Calculations on ordered Sc$_{2}$Te$_{0.5}$S$_{2.5}$ (space group No. 5) with r2SCAN meta-GGA yield a volume of 23 Å³/atom.
Calculations on Mg$_{2}$IrSi (space group No. 160) with optB86b-vdW yield a volume of 17 Å³/atom.
With r2SCAN+rVV10, we obtain for Mg22SnTe24 (space group P-42m) a volume of 34 Å³/atom.
With r2SCAN meta-GGA, we obtain for Sc₂Zr₂C₂NHF (space group R3m) a volume of 12 Å³/atom.
With r2SCAN+rVV10, we obtain for Ag16In15CmSe16S16 (space group P2) a volume of 26 Å³/atom.
With DFT (PBEsol), we obtain for TiV$_{2}$AlB$_{4}$ (space group No. 194) a volume of 10 Å³/atom.
With r2SCAN+rVV10, we obtain for ordered Ta$_{0.5}$Nb$_{0.5}$Si$_{2}$ (space group No. 22) a volume of 15 Å³/atom.
Experiment gives BaVO2(SeO3)F (Pbca) a volume of 15.45 Å³/atom (293 K, diffraction). With r2SCAN meta-GGA, we obtain for BaVO$_{2}$(SeO$_{3}$)F (space group No. 61) a volume of 16 Å³/atom.
With r2SCAN meta-GGA, we obtain for MgSi$_{2}$O$_{5}$ (space group No. 46) a volume of 12 Å³/atom.
Calculations on CaScInTeSe$_{6}$ (space group No. 5) with r2SCAN meta-GGA yield a volume of 28 Å³/atom.
Calculations on Nb$_{4}$Al$_{4}$Si$_{4}$C$_{11}$ (space group No. 156) with r2SCAN meta-GGA yield a volume of 11 Å³/atom.
Experiment gives RbClO4 (Pnma) a volume of 16.82 Å³/atom (diffraction). With r2SCAN+rVV10, we obtain for RbClO$_{4}$ (space group No. 62) a volume of 16 Å³/atom.
Calculations on ordered Sr$_{0.2}$Ca$_{0.8}$O (space group No. 12) with r2SCAN meta-GGA yield a volume of 14 Å³/atom.
With r2SCAN+rVV10, we obtain for CuMgZn8S9Cl (space group Pmc21) a volume of 20 Å³/atom.
Calculations on LaSe$_{2}$ (space group No. 14) with HSE06 hybrid DFT yield a volume of 26 Å³/atom.
Calculations on TaGeSi (space group P6122) with r2SCAN meta-GGA yield a volume of 15 Å³/atom.
Calculations on GdPd$_{15}$PSe$_{31}$ (space group No. 1) with r2SCAN+rVV10 yield a volume of 22 Å³/atom.
With r2SCAN meta-GGA, we obtain for V$_{3}$Fe (space group No. 225) a volume of 13 Å³/atom.
Calculations on InAlO$_{3}$ (space group No. 62) with r2SCAN+rVV10 yield a volume of 12 Å³/atom.
With r2SCAN+rVV10, we obtain for HgTiTeO$_{6}$ (space group No. 149) a volume of 13 Å³/atom.
With r2SCAN meta-GGA, we obtain for ScPtP (space group No. 186) a volume of 17 Å³/atom.
With r2SCAN+rVV10, we obtain for LiGeSiN$_{3}$ (space group No. 9) a volume of 10 Å³/atom.
Calculations on Li2HoYTe4 (space group P2/m) with r2SCAN meta-GGA yield a volume of 29 Å³/atom.
Calculations on TiTaC (space group No. 109) with r2SCAN meta-GGA yield a volume of 14 Å³/atom.
Calculations on Ag$_{16}$In$_{16}$PSe$_{15}$S$_{15}$At (space group No. 1) with HSEsol yield a volume of 26 Å³/atom.
With HSE06 hybrid DFT, we obtain for Cr11V4O24 (space group R3) a volume of 10 Å³/atom.
With r2SCAN meta-GGA, we obtain for HfZr3N2 (space group P-3m1) a volume of 16 Å³/atom.
Calculations on W$_{2}$OsN (space group No. 187) with DFT (PBEsol) yield a volume of 12 Å³/atom.
Calculations on Zr$_{3}$SiB$_{5}$ (space group No. 63) with r2SCAN meta-GGA yield a volume of 12 Å³/atom.
Calculations on Cs$_{2}$Ca$_{2}$BiSb (space group No. 129) with r2SCAN+rVV10 yield a volume of 43 Å³/atom.
With r2SCAN meta-GGA, we obtain for Zr$_{3}$Pt$_{2}$N$_{2}$ (space group No. 166) a volume of 15 Å³/atom.
Calculations on MgSc$_{2}$Se$_{4}$ (space group No. 74) with r2SCAN meta-GGA yield a volume of 23 Å³/atom.